{"formula": "LaBi3O8", "sg": "No. 8", "xc": "PBEsol", "m_e* [m_0]": 2.09}
{"formula": "Cd2ZnTe3", "sg": "No. 36", "case": "under biaxial strain of +1% in the (010) plane", "xc": "PBE0@PBE", "theoretical energy band gap [eV]": 2.21}
{"formula": "YCoO3", "sg": "No. 62", "xc": "PET-OMat-S (machine-learned potential)", "atomic volume [Å³ per atom]": 10.5}
{"formula": "wurtzite AlN", "sg": "P63mc", "case": "+3.6% shear strain between [0001] and [11-20]", "xc": "GLLB-SC", "hole eff. mass (directional harmonic avg.) [m_0]": 0.776}
{"formula": "cubic Laves phase LuAl2", "sg": "Fd-3m", "xc": "PBEsol", "atomic volume [Å³ per atom]": 18.9}
{"formula": "BaO6BrCl", "sg": "No. 9", "case": "under biaxial strain of +1.6% in the (010) plane", "xc": "PBEsol", "remark": "doubtful", "m_e* [m_0]": 1.79}
{"formula": "Hf2ZrS6", "sg": "Immm", "xc": "MACE-MPA-0 (machine-learned potential)", "atomic volume [Å³ per atom]": 20.3}
{"formula": "C40 MoSi2", "xc": "PBE", "atomic volume [Å³ per atom]": 13.5, "observed": "MoSi2 (I4/mmm): volume 13.42 Å³/atom (diffraction)"}
{"formula": "NaSnN", "sg": "No. 186", "case": "[0001] axis strained uniaxially by -3%", "xc": "PET-MAD-S 1.6 (machine-learned potential)", "atomic volume [Å³ per atom]": 17.2, "observed": "unstrained NaSnN (P63mc): volume 17.44 Å³/atom (220 K, diffraction)"}
{"formula": "SnSi5C6", "sg": "No. 156", "case": "under biaxial strain of -0.8% in the (0001) plane", "xc": "TPSS", "m_e* [m_0]": 0.47}
{"formula": "WSiC2", "sg": "No. 156", "case": "under 4 GPa pressure", "xc": "PET-OMat-S (machine-learned potential)", "atomic volume [Å³ per atom]": 11.5}
{"formula": "Os", "sg": "No. 194", "xc": "PBE", "density of states N(E) averaged over approximately E_F ± 0.2 eV [states/eV per atom]": 0.614, "average electron speed at the Fermi level [10⁵ m/s]": 7.735}